Computed values

When BaAlSb2O8 (space group P-3m1) is calculated with DFT (PBEsol), the volume is 16.4 Å³/atom.
When Au2ZnGeTe4 (space group I-4) is calculated with DFT (PBEsol), the volume is 29.3 Å³/atom.
We ran DFT (PBEsol) on Sn2Se (space group P6_3/mmc) and found that its volume is 25.6 Å³/atom.
We ran HSE06 hybrid DFT on Ga2SbTe4 (space group I4/m) and found that its volume is 32.4 Å³/atom.
We ran DFT-LDA on RhIn2 (space group Fm-3m) and found that its volume is 20.1 Å³/atom.
We ran r2SCAN meta-GGA on Cu6In2N (space group Fm-3m) and found that its volume is 13.2 Å³/atom.
When RhPI2 (space group P3m1) is calculated with rVV10, the volume is 26.7 Å³/atom.
We ran WC on Sr3In4 (space group Immm) (remark: doubtful: it relaxed to a cell whose proportions differ from the given one's by over 8%) and found that its volume is 31.7 Å³/atom.
We ran PET-OMat-S (machine-learned potential) on MgGePAs (space group R3m) and found that its volume is 24.7 Å³/atom.
When SrCaO2 (space group P4/mmm) (P = 6 GPa) is calculated with rigid-ion Morse (force field), the volume is 14.5 Å³/atom.
We ran DFT (PBEsol) on Li2CuBiS4 (space group I-42m) and found that its volume is 21.0 Å³/atom.
We ran PET-OMat-S (machine-learned potential) on B20 NiSi and found that its volume is 11.4 Å³/atom. Experimentally, NiSi (Pnma) has a volume of 12.10 Å³/atom (diffraction).
When TiZr2S3Se3 (space group P3m1) is calculated with rVV10, the volume is 23.4 Å³/atom.
When PrCo2B2 (space group I4/mmm) is calculated with PET-OMat-S (machine-learned potential), the volume is 13.0 Å³/atom.
We ran PET-OMAD-S (machine-learned potential) on MgO (space group Fm-3m) (+0.8% uniaxial strain along [110]) and found that its volume is 9.4 Å³/atom. Experiment gives unstrained MgO (Fm-3m) a volume of 9.35 Å³/atom (300 K, diffraction).
When AgHg2GaTe4 (space group I-42m) (under biaxial strain of -2.4% in the (001) plane) is calculated with PBEsol+D3, the volume is 30.6 Å³/atom.
When Mg3GeN3 (space group R-3) is calculated with DFT (PBEsol), the volume is 13.2 Å³/atom.
When Ba4Se3Te (space group Pmmm) is calculated with rev-vdW-DF2, the volume is 38.7 Å³/atom.
We ran MACE-MPA-0 (machine-learned potential) on RbIBr2 (space group P63/mmc) and found that its volume is 55.9 Å³/atom.
We ran PET-MAD-S 1.6 (machine-learned potential) on SnGe9Si2 (space group P3m1) and found that its volume is 23.4 Å³/atom.
When CuAu-ordered InGaP2 (uniaxial strain ε = +0.5% along [001]) is calculated with r2SCAN meta-GGA, the volume is 22.9 Å³/atom.
We ran Tersoff (force field) on SiC (space group P3m1) and found that its volume is 10.1 Å³/atom. When SiC (27-layer polytype, R3m) is measured, the volume is 10.34 Å³/atom (diffraction).
We ran DFT-LDA on cubic Li3Sb and found that its volume is 16.4 Å³/atom. Experimentally, it has a volume of 17.64 Å³/atom (diffraction).
We ran SOGGA11 on LiBaTlSb2 (space group I-4m2) and found that its volume is 31.2 Å³/atom.
We ran r2SCAN meta-GGA on Ca6ZrSe8 (space group Fm-3m) (under biaxial strain of -2.4% in the (111) plane) and found that its volume is 26.4 Å³/atom.
When CaMnCoP2 (space group I-4m2) is calculated with r2SCAN meta-GGA, the volume is 14.6 Å³/atom.
When Ti2N2S (space group P-3m1) is calculated with r2SCAN meta-GGA, the volume is 12.1 Å³/atom.
We ran MACE-MPA-0 (machine-learned potential) on InGa6P7 (space group R3m) (under biaxial strain of -1% in the (0001) plane) and found that its volume is 21.4 Å³/atom.
When CsK3Ag2As2 (space group Pm) is calculated with DFT (PBEsol), the volume is 30.7 Å³/atom.
When PtPbPO6 (space group P312) is calculated with optB88-vdW, the volume is 12.6 Å³/atom.
We ran HISS+SOC on WMo3N4 (space group P3m1) (remark: doubtful: the cell isn't fully relaxed) and found that its volume is 11.4 Å³/atom.
When In3Al2P2As3 (space group R3m) is calculated with HISS, the volume is 24.7 Å³/atom.